First-principles data

Crystal & Symmetry & System & Theory & Remark & Result & experimental value \\
\hline
Mg$_2$SnCdS$_4$ & C2/m & - & DFT (PBEsol) & - & electron effective mass m* 0.32 m_e & - \\
alpha-PbO2-type MgH$_2$ & - & uniaxial [010] strain of -1.6% & DFT (PBEsol) & - & average volume per atom 9.7 Å³/atom & unstrained MgH2 (P42/mnm): volume 10.27 Å³/atom (diffraction) \\
Ca$_7$Bi$_3$O$_2$ & I4/mmm & using the Sr$_7$Bi$_3$O$_2$ cell parameters & vdW-DF-C09 & - & density of states within about 0.4 eV of the Fermi energy 0.515 states/eV per atom & - \\
CoPd & Pmma & external pressure of 20 GPa & r2SCAN meta-GGA & - & theoretical VBM–CBM gap 0.00 eV & Pd0.5Co0.5 (alloy) at ambient pressure: band gap 0 eV (metallic, no gap) \\
Mg2HfGa & P4/mmm & - & RPA@r2SCAN & - & E$_f$ -0.16 eV/atom & - \\
Ge2Si11C & Imm2 & - & r2SCAN meta-GGA & - & distance from C to its farthest first-shell neighbor 2.118 Å & - \\
Mn$_2$AgSnTe$_4$ & I$\bar{4}$2m & - & r2SCAN meta-GGA & - & crystal density 5.263 g/cm³; mean NN distance 2.759 Å; a-axis lattice constant 6.460 Å; unit-cell parameter c 12.81 Å; ⟨d$_{NN}$⟩ (Te site, 4-fold coordination) 2.792 Å & - \\
NbRu$_4$Ge$_3$ & Pmmm & - & AM05 & doubtful: it includes the strain energy of another functional's geometry & E$_f$ -0.27 eV/atom & - \\
CN & Pnnm & - & TASK & - & harmonic mean of the directional hole effective masses 0.523 m_e & - \\
Li$_2$NbF$_6$ & P312 & - & r2SCAN meta-GGA & - & E$_f$ -3.19 eV/atom & - \\
Fe$_3$CoPt$_2$ & P2/m & -3.6% isotropic strain within the (010) plane & r2SCAN meta-GGA & - & magnetic moment per atom 1.91 μB per atom & - \\
Cs$_2$PtAs$_2$ & Cmcm & - & DFT (PBEsol) & - & G$_H$ 9.41 GPa; modulus of elasticity (Hill average) 24.34 GPa; ν (Hill average) 0.293; polycrystalline longitudinal sound velocity 2.285 km/s; polycrystalline shear wave velocity 1.236 km/s & - \\
Co$_3$Ir & Immm & - & TM & - & theoretical VBM–CBM gap 0.00 eV & - \\
Pd8Li & I4/mmm & on the lattice of Pd8Cu & DFT (PBEsol) & - & density of states within about 0.2 eV of the Fermi energy 1.290 states/eV per atom; G$_H$ 63.60 GPa; modulus of elasticity (Hill average) 170.5 GPa; single-crystal elastic constant C11 286.0 GPa; single-crystal elastic constant C12 96.46 GPa; single-crystal elastic constant C13 151.9 GPa & - \\
Na$_4$HgP$_2$ & R$\bar{3}$m & - & B3LYP & - & theoretical VBM–CBM gap 2.08 eV & - \\
Fe$_2$PdAl$_2$B$_2$ & Cmmm & -2.4% (001) biaxial strain, out-of-plane dimension fixed & DFT (PBEsol) & - & magnetic moment per atom 0.27 μB per atom & - \\
Mo4Co3Ir & Pmm2 & at 4 GPa & DFT (PBEsol) & - & density of states within about 0.2 eV of the Fermi energy 0.904 states/eV per atom & - \\
HfNbGaC & P$\bar{6}$m2 & - & TM & - & E$_f$ -0.78 eV/atom & - \\
CaCuO$_2$ & Cmmm & +3% isotropic strain within the (010) plane & MACE-MPA-0 (machine-learned potential) & - & E$_{strained}$ − E$_{unstrained}$ 17.71 meV per atom; average in-plane stress (tensile positive) 7.351 GPa & - \\
Sr$_4$Zr$_3$O$_{10}$ & I4/mmm & uniaxial [100] strain of +3% & SCAN & - & harmonic mean of the directional hole effective masses 1.542 m_e & - \\
Be2CuAlTe4 & I-42m & - & SevenNet-l3i5 (machine-learned potential) & without LO-TO splitting & highest phonon wavenumber at q = 0 (without LO–TO splitting) 431 cm^-1 & - \\
Ta$_2$MnNi & P4/mmm & - & PET-OMat-S (machine-learned potential) & - & single-crystal elastic constant C44 58.23 GPa; ν (Hill average) 0.381; polycrystalline longitudinal sound velocity 4.633 km/s; polycrystalline shear wave velocity 2.029 km/s; Θ$_D$ (elastic) 280.0 K & - \\
PbZn$_3$Se$_4$ & R3m & - & PET-OMAD-S (machine-learned potential) & without LO-TO splitting & highest phonon wavenumber at q = 0 (without LO–TO splitting) 221 cm^-1 & - \\
MnPbSb$_2$O$_8$ & Cmmm & - & r2SCAN meta-GGA & - & bulk modulus 147 GPa & - \\
Sc$_2$HfZr$_3$Al$_6$ & C2 & Imm2-type order, 33% pairs of dissimilar atoms & DFT (PBEsol) & doubtful: it relaxed to a cell whose proportions differ from the given one's by over 8% & density of states within about 0.4 eV of the Fermi energy 0.768 states/eV per atom & - \\
C4H10Br2CuN10 & P-1 & at 2 GPa & rVV10 & - & maximum local spin moment 0.511 Bohr magnetons & - \\
C$_5$H$_8$O$_3$S$_2$ & P2$_1$/c & - & HSE06+D3 & - & average volume per atom 11.1 Å³/atom & volume 11.37 Å³/atom (150 K, diffraction) \\
Nb10Ge7 & P-31m & - & r2SCAN meta-GGA & - & single-crystal elastic constant C33 334.3 GPa; single-crystal elastic constant C44 80.08 GPa; ν (Hill average) 0.278; polycrystalline longitudinal sound velocity 6.123 km/s; polycrystalline shear wave velocity 3.394 km/s; Θ$_D$ (elastic) 440.1 K & - \\
Ti2Co2SiGe & Pmc21 & Pmc21 order with 25% unlike pairs & PET-OMat-S (machine-learned potential) & - & E$_f$ -0.72 eV/atom & - \\
Al3SbO7 & R3m & - & DFT (PBEsol) & - & electron effective mass m* 0.47 m_e & - \\
trirutile NiTa$_2$O$_6$ & - & - & DFT (PBEsol) & - & average volume per atom 11.2 Å³/atom & volume 11.33 Å³/atom (diffraction) \\
VTi$_2$NbO$_8$ & Cmm2 & - & SCAN & doubtful: it includes the strain energy of another functional's geometry & E$_f$ -3.14 eV/atom & - \\